Computed values

[DFT (PBEsol)] W2TiSi2C5 (P3m1): lowest Γ-point phonon frequency excluding acoustic modes (imaginary reported as negative) = 29.27 cm^-1
[DFT-LDA] 1T-TiS₂ (P3̄m1), +1% uniaxial strain along [11-20]: lowest Γ-point phonon frequency excluding acoustic modes (imaginary reported as negative) = 188.8 cm^-1
[r2SCAN+SOC] MgIn₂Ru₃Ir₃Sn₃ (Imm2): E_f = -0.2 eV/atom
[r2SCAN meta-GGA] alpha-Li₂O, +1.5% uniaxial strain along [111] (remark: doubtful): m_h* (harmonic average over directions) = 1.433 m_e
[HSE06 hybrid DFT] Ca₃N₂ (P3̄m1), +2.4% biaxial strain in the (10-10) plane: calculated bandgap = 2.5 eV [measured: unstrained Ca3N2 (α, anti-bixbyite, Ia-3): band gap = 1.55 eV]
[GFN1-xTB (tight binding)] pyrite-type SiN₂, -2.4% biaxial strain in the (001) plane: elastic strain energy = 22.18 meV atom⁻¹, direction-averaged in-plane stress σ_ip (positive for tension) = -20.30 GPa
[WC] ordered LiIn₀.₅Al₀.₅Se₂ (I4̄): average volume per atom = 25 Å³/atom
[DFT (PBEsol)] ordered Ga₀.₅Al₀.₅Sb (Pmm2): calculated bandgap = 0.6 eV
[DFT-LDA] ZrTe (P4/nmm), -1.2% biaxial strain in the (001) plane: elastic strain energy = 4.708 meV atom⁻¹, direction-averaged in-plane stress σ_ip (positive for tension) = -2.763 GPa
[r2SCAN meta-GGA] BeCd₂Se₃ (P3m1) (remark: doubtful: two programs disagree under PBEsol): lattice thermal conductivity parallel to c (300 K) = 1.898 W m⁻¹ K⁻¹
[PET-OMat-S (machine-learned potential)] Ta₄NiIr₇ (C2/m): lowest Γ-point phonon frequency excluding acoustic modes (imaginary reported as negative) = 59.36 cm^-1
[DFT (PBEsol)] La2Al2Se3S (Cm): calculated bandgap = 0.2 eV
[r2SCAN meta-GGA] K₂CdSiO₄ (I4̄) (remark: without LO-TO splitting): highest phonon wavenumber at q = 0 (without LO–TO splitting) = 880 cm^-1
[mBEEF] NiCuZnAl (F4̄3m), on the lattice of PdCuZnAl: electronic density of states near the Fermi level (within about 0.2 eV) = 0.344 states/eV per atom, mean carrier speed at the Fermi energy = 9.247 10⁵ m/s, maximum atom-resolved spin moment = 0.000 μB
[r2SCAN+D4] Sb2O2Se (P21/m): highest Γ-point phonon frequency of the simulation cell = 641.6 cm^-1
[MACE-MPA-0 (machine-learned potential)] SrZn₂Al₂ (P4/mmm): B_0 = 53 GPa
[DFT (PBEsol)] MoIr₂Cu (I4/mmm) (remark: without LO-TO splitting): highest phonon wavenumber at q = 0 (without LO–TO splitting) = 211 cm^-1
[SG4] CsHTe (P2₁/m): E_f = -0.5 eV/atom
[HSE06 hybrid DFT] Sr2Mn2OSe2F2 (I4/mmm): unit cell dimension a = 4.148 Å, unit cell dimension c = 19.04 Å, D_calc = 5.038 g/cm^3, average nearest-neighbor distance = 2.426 Å
[DFT (PBEsol)] TiTa2C2 (Immm): Debye temperature Θ_D from the average sound velocity = 471.7 K
[DFT (PBEsol)] ordered In₀.₆Ga₀.₄P₀.₄Sb₀.₆ (R3m) (remark: without LO-TO splitting): highest phonon wavenumber at q = 0 (without LO–TO splitting) = 328 cm^-1
[rev-vdW-DF2] CsCl-type RuAl, -3.6% uniaxial strain along [001]: average volume per atom = 13 Å³/atom [measured: unstrained RuAl (Pm-3m): volume = 13.39 Å³/atom (diffraction)]
[DFT-LDA] CaAg2Te2 (P-3m1): Debye temperature Θ_D from the average sound velocity = 174.8 K
[HSE06 hybrid DFT] ordered Rb₂Sr₂As₀.₅P₀.₅Bi (I4mm), on the lattice of Cs4Sr4AsPBi2: average nearest-neighbor distance = 3.368 Å, average distance from the Rb site to its first coordination shell = 4.336 Å
[r2SCAN+rVV10] Pt7Ni2 (P-31m), at 2.5 GPa: electronic density of states near the Fermi level (within about 0.2 eV) = 0.874 states/eV per atom, spin polarization near the Fermi level = -28.59 %, maximum atom-resolved spin moment = 1.206 μB
[r2SCAN+rVV10] MoN2F4 (P-1), at 1 GPa: net magnetic moment μ = 0.3 Bohr magnetons per atom
[HSE06+D3(BJ)] ZrSn₂S₆ (R3̄): E_f = -1.0 eV/atom
[MS-PBEl] ZrNbGe₂Sb₂ (P4mm): electronic density of states near the Fermi level (within about 0.2 eV) = 0.288 states/eV per atom
[GAM] Cr₂Tl (I4/mmm): E_f = 0.8 eV/atom
[MACE-MPA-0 (machine-learned potential)] ordered Sc₀.₂₅In₀.₂₅Al₀.₅N (P2/m), +2% biaxial strain in the (001) plane: average volume per atom = 11 Å³/atom
[r2SCAN meta-GGA] Cu₃Ni₃Sn₂ (Fmmm), +3% biaxial strain in the (100) plane: electronic density of states near the Fermi level (within about 0.2 eV) = 0.543 states/eV per atom, direction-averaged in-plane stress σ_ip (positive for tension) = 2.751 GPa
[rev-vdW-DF2] LiSnSb (P3m1) (remark: without LO-TO splitting): highest phonon wavenumber at q = 0 (without LO–TO splitting) = 197 cm^-1